Calculated properties

* cubic CaH2 (space group No. 225): vdW-DF-C09 cell volume per atom 13 Å3/atom [measured: CaH2 (Pnma): volume 11.98 Å³/atom (diffraction)]
* Sr2Pd2In (space group C2/c), +1.6% uniaxial strain along [001]: DFT-PBE cell volume per atom 26 Å3/atom [measured: unstrained Sr2Pd2In (C2/c): volume 25.54 Å³/atom (diffraction)]
* hexagonal TaNbC2 (space group No. 187): DFT-PBE cell volume per atom 11 Å3/atom
* trigonal Cu2ScGaO4 (space group No. 164): DFT-PBEsol cell volume per atom 12 Å3/atom